Computed values

[PET-MAD, by classical dynamics] CoGaSn in F-43m, temperature: 1600: average linear CTE (300–1600 K, MD with a universal MLIP) = 15.5 ppm/°C
[DFT-r2SCAN] Ba4O3 in R-3m, (01-18) face: γ_surf = 0.3 J/m^2
[DFT-HSE06] ullmannite-type BiIrSe: computed bandgap energy = 1.2 eV
[DFT-r2SCAN] HgBe26Se27 in F-43m: ρ_calc = 4.47 g/cm³, E_hull (compound itself excluded from the hull) = 17 meV per atom, cohesive energy (E_coh) = 4.00 eV per atom
[DFT-r2SCAN] Cr4Al13Si4 in F-43m: ρ_calc = 3.50 g/cm³, E_hull (compound itself excluded from the hull) = 29 meV per atom, cohesive energy (E_coh) = 3.90 eV per atom, DOS at EF = 0.18 per eV per atom; vs experiment: density = 3.405 g/cm³ (α-(AlCrSi), cubic)
[DFT-HSE06] Cd2GeTe4 in I-4: computed minimum direct band gap = 1.32 eV, bandgap calculated with spin–orbit coupling (SOC) = 1.03 eV, ρ_calc = 5.67 g/cm³, E_hull (compound itself excluded from the hull) = 16 meV per atom
[the study of a defect (r²SCAN, against HSE06's band edges)] Bi3(Se2O5)(SeO3)3F in P21, vacant O site: E_form (mid-gap Fermi level, growth conditions favoring the defect) = 1.27 eV
[r²SCAN+rVV10] SrGd2O4 in Pnma: elongation of the equilibrium crystal habit = 1.1, Wulff shape flatness = 1.14, fraction of the Wulff shape covered by the predominant {hkl} family = 27 %, Wulff-averaged surface energy = 1.32 J/m^2, formation energy E_f of 5 nm NPs = -3.419 eV per atom, sphericity (Wulff construction) = 0.94
[DFT-r2SCAN] ZrTiAl in P63/mmc, no spin: volume = 19 Å³/atom
[r²SCAN+rVV10] Hg2CdTe2S in Cmc21, interstitial F (remark: may include the filling of a band): F binding energy (one added atom) = 1.92 eV
[DFT-r2SCAN] LiInSi2O6 clinopyroxene, (110) face: semilocal EA = 3.31 eV, ionization energy (IE) calculated with a semilocal XC functional = 7.88 eV
[HSE06 with 12% exact exchange] Sr2FeSbO6 in C2/m, share: 12: HSE06 band gap with 12% exact exchange = 1.98 eV
[DFT-PBEsol] Sc5SiSe4 in I4/m: shear modulus = 51 GPa, Young's modulus E = 128 GPa
[DFT-HSE06] Ba4AgGa5Se12 in P-4: computed minimum direct band gap = 2.65 eV, bandgap calculated with spin–orbit coupling (SOC) = 2.57 eV, ρ_calc = 5.15 g/cm³, E_hull (compound itself excluded from the hull) = 16 meV per atom
[DFT-r2SCAN] Cs2CdBr4 in Pnma: volume = 42 Å³/atom; vs experiment: volume = 40.60 Å³/atom (diffraction)
[DD-r²SCANH with spin-orbit coupling] Zn2SiO4 in I-42d: smallest vertical gap relative to the band gap Eg, both from DD-r2SCANH = 0.07 eV